DFT results

Formula & Space group & System & Functional & Remark & Result & lab value \\
\hline
barium copper silicide (BaCu2Si) & No. 59 & fixed BaNi2Si cell & GGA-PBEsol & - & density of states within about 0.2 eV of the Fermi level 0.465 states/eV per atom & - \\
LiMnAsO & No. 51 & - & MACE-MPA-0 (machine-learned potential) & - & volume 16.3 Å³ per atom & - \\
B2 NiMn & Pm-3m & -0.5% biaxial strain in the (001) plane & DFT-LDA & - & volume 11.3 Å³ per atom & unstrained NiMn (Pm-3m): volume = 13.23 Å³/atom (diffraction) \\
HfNb3Co8Al4 intermetallic & No. 221 & - & MACE-MPA-0 (machine-learned potential) & without LO-TO splitting & top optical phonon 343 cm⁻¹ & - \\